Calculated properties

PBE gives a sheet of InGaS2 an ionization potential (IP) of 6.34 eV. r2SCAN+rVV10 predicts that the (110) surface of BN (F-43m) (7.6 Å film) has an ionization potential (IP) of 6.84 eV. LDA predicts that the (11-20) surface of Al3As4In2Sb (#160) (6.3 Å slab) has an ionization potential (IP) of 5.24 eV. PBE gives the (11-20) surface of LaNaOSe (#160) (8.0 Å slab) an ionization potential (IP) of 4.64 eV. PBEsol predicts that a (001) film of HfO2 (about 8 Å thick, with Ta for the outermost Hf) has an ionization potential (IP) of 3.38 eV. PBE predicts that the Ge(Al) defect in a sheet of AlCl3 (12.5% Ge-doped) has an ionization potential (IP) of 6.29 eV. PBE gives the (110) surface of AgNaO (#216) (3.9 Å slab) an ionization potential (IP) of 4.73 eV. HSE03 predicts that the (11-20) surface of C2Si (P3m1) (8.8 Å film) (remark: doubtful: the step to a band edge, which was taken from another method's bands, may not hold here) has an ionization potential (IP) of 5.14 eV. PBE+D3(BJ) predicts that the (100) surface of S2Se2TeZn5 (#119) (8.1 Å slab) has an ionization potential (IP) of 5.28 eV. PBEsol+U predicts that the (100) surface of HfO4Ti (#119) (7.8 Å slab) has an ionization potential (IP) of 6.73 eV. r2SCAN+D3(BJ) predicts that the (11-20) surface of alpha-alane (AlH3) (4.5 Å slab) has an ionization potential (IP) of 6.74 eV. revPBE+D3(BJ) predicts that a (0001) film of Si3N4 (about 7 Å thick, with Sb for the outermost N) has an ionization potential (IP) of 5.02 eV. PBEsol gives the (010) surface of GeO4Si (#7) (10.2 Å slab) an ionization potential (IP) of 7.98 eV. As measured, GaP (F-43m) has an ionisation energy of 5.86 eV. PBE gives the (10-10) surface of wurtzite GaP (#186) (10.1 Å slab) an ionization potential (IP) of 5.25 eV. Experimentally, O2Si (amorphous) has an ionisation energy of 9.4 eV. PBE predicts that the (010) surface of O2Si (#33) (10.6 Å slab) has an ionization potential (IP) of 8.09 eV. Measurements on PbS (Fm-3m) find an ionisation energy of 5 eV (photoemission threshold). WC predicts that the (001) surface of galena (PbS) (9.0 Å slab) has an ionization potential (IP) of 4.44 eV. revPBE+D3(BJ) gives the (001) surface of cubic Na3SbSe4 (7.4 Å slab) an ionization potential (IP) of 6.02 eV. PBE gives the (110) surface of anatase-type ZrO2 (I41/amd) (4.2 Å film) an ionization potential (IP) of 5.33 eV. r2SCAN+D3(BJ)-ATM gives an atomically thin sheet of STeW (#160) (2-layer-thick film) (remark: doubtful) an ionization potential (IP) of 5.83 eV. As measured, the (110) surface of SeZn (F-43m) has an ionisation energy of 6.82 eV ((110) face). PBE predicts that the (110) surface of zinc-blende SeZn (#216) (14.2 Å slab) has an ionization potential (IP) of 5.68 eV. PBE+D3(BJ) predicts that the (100) surface of Al5AsP4 (#82) (13.1 Å slab) has an ionization potential (IP) of 5.08 eV. PBE gives the (11-20) surface of AlGaO3 (#161) (4.9 Å slab) an ionization potential (IP) of 6.79 eV. PBEsol predicts that the (11-20) surface of HgCdSTe (P3m1) (8.7 Å film) has an ionization potential (IP) of 5.49 eV. PBE gives the (100) surface of As2OSr4 (#139) (4.9 Å slab) an ionization potential (IP) of 2.73 eV. WC gives an atomically thin sheet of Mo2S3Te an ionization potential (IP) of 5.38 eV. PBEsol gives the (11-20) surface of AlGaN4Sc2 (#156) (8.3 Å slab) an ionization potential (IP) of 4.43 eV. HSE06@PBE predicts that an atomically thin sheet of Sb4Se3Te3 (#6) (layer number N = 1) (remark: doubtful) has an ionization potential (IP) of 5.54 eV. WC predicts that the (11-20) surface of NaBiS2 (R-3m) (4.0 Å film) has an ionization potential (IP) of 4.87 eV. LDA predicts that the (010) surface of GaAl2P3 (Imm2) (17.4 Å film) has an ionization potential (IP) of 5.61 eV. r2SCAN predicts that an atomically thin sheet of AsCr2PS8 has an ionization potential (IP) of 6.23 eV. HSE06@PBE predicts that an atomically thin sheet of HfSSe (#10) (layer number N = 1) has an ionization potential (IP) of 6.27 eV. PBEsol+D3 gives the (010) surface of As3Ga5P2 (#8) (7.9 Å slab) an ionization potential (IP) of 5.14 eV.